Simulation summary

Within HSE06, spinel cadmium indium sulfide is found to have a theoretical least direct gap of 2.43 eV and a theoretical band gap with spin-orbit coupling of 2.29 eV. In the lab, it shows a smallest direct gap of 2.5 eV (300 K, reflectivity) and a band gap of 2.3 eV (thiospinel, powder, UV-vis/NIR diffuse reflectance). Zr3Sn7O20 in Cmmm was studied in HSE06, where its theoretical band gap equals 4.01 eV. Within r²SCAN, Ag3SnTe3 in R-3 is found to have a formation energy of -0.12 eV per atom. ZrFeSb in F-43m was studied in r²SCAN, where its volume equals 19.6 Å³ per atom.